Simulation summary

WHfSe2Te2 in P-6m2 by r2SCAN+D3(BJ) → density of states within about 0.2 eV of the Fermi level 0.262 states/eV per atom
NiAs-type nickel(II) telluride in P63/mmc by MACE-MPA-0 (machine-learned potential) → volume 18.7 Å³ per atom [measured: volume = 18.15 Å³/atom (diffraction)]